* hexagonal thallium actinium selenide TlAcSe2 (space group #194): r²SCANh ΔE_f -1.7 eV/atom
* tetragonal Fe2SbO6 (space group #113): r2SCAN ΔE_f -1.5 eV/atom
* monoclinic Mg(BrO3)2 (magnesium bromate) (space group #4): r2SCAN ΔE_f -0.5 eV/atom
* monoclinic Th2LaO4N (space group #8): r2SCAN ΔE_f -3.5 eV/atom
* LaEuScZrO6 (space group Pc): r2SCAN ΔE_f -3.7 eV/atom
* orthorhombic Tl2Te3 (dithallium tritelluride) (space group #71): r²SCAN+rVV10 ΔE_f -0.2 eV/atom; vs observed: Tl2Te3 (C2/c): formation enthalpy -90.2 kJ/mol (at 298 K, by electromotive force measurements)
* tetragonal potassium manganese chromium oxide K2MnCrO4 (space group #82): PBE ΔE_f -1.7 eV/atom
* rhombohedral PbTeBr6 (space group #148): r2SCAN ΔE_f -0.6 eV/atom
* orthorhombic Li2O (lithium oxide) (space group #63): r2SCAN ΔE_f -1.9 eV/atom; vs observed: Li2O (Fm-3m): formation enthalpy -596 kJ/mol (298 K)
* Au2MnAl (space group Pmma): r2SCAN ΔE_f -0.3 eV/atom
* 2H-TaLiS2 (space group #194): BEEF-vdW ΔE_f -1.3 eV/atom
* rhombohedral lithium lutetium arsenide Li3Lu3As4 (space group #166): r2SCAN ΔE_f -1.3 eV/atom
* CuZn2GaS4 (space group Pmn21): r2SCAN ΔE_f -0.8 eV/atom
* LiPt2NbS6 (space group P3m1): r²SCAN+rVV10 ΔE_f -0.8 eV/atom
* monoclinic GaAsO3 (space group #4): r²SCAN+rVV10 ΔE_f -1.7 eV/atom
* tetragonal intermetallic CsIrSn4 (space group #140): r2SCAN ΔE_f -0.2 eV/atom
* TlMnF4 (space group C2/c): r²SCAN+U+rVV10 ΔE_f -2.6 eV/atom
* orthorhombic manganese iron arsenide MnFe5As3 (space group #38): PBE ΔE_f -0.1 eV/atom
* BaCaP2S6 (space group P-1): PBE ΔE_f -1.1 eV/atom
* rhombohedral calcium gadolinium niobium nitride Ca3Gd2Nb5N10 (space group #166): r2SCAN ΔE_f -1.4 eV/atom
* MnNbCl6 (space group R3): r²SCAN+U+rVV10 ΔE_f -1.5 eV/atom
* tetragonal Tl5Te2I (space group #140): r2SCAN ΔE_f -0.5 eV/atom; vs observed: formation enthalpy -301.1 kJ/mol (298 K, EMF)
* monoclinic rubidium potassium thallium telluride Rb2KTlTe4 (space group #6): r²SCAN+rVV10 ΔE_f -0.8 eV/atom
* As (space group R3m): r²SCAN+rVV10 ΔE_f 0.1 eV/atom; vs observed: As (γ, yellow, cubic): formation enthalpy 0.152 eV/atom (298 K)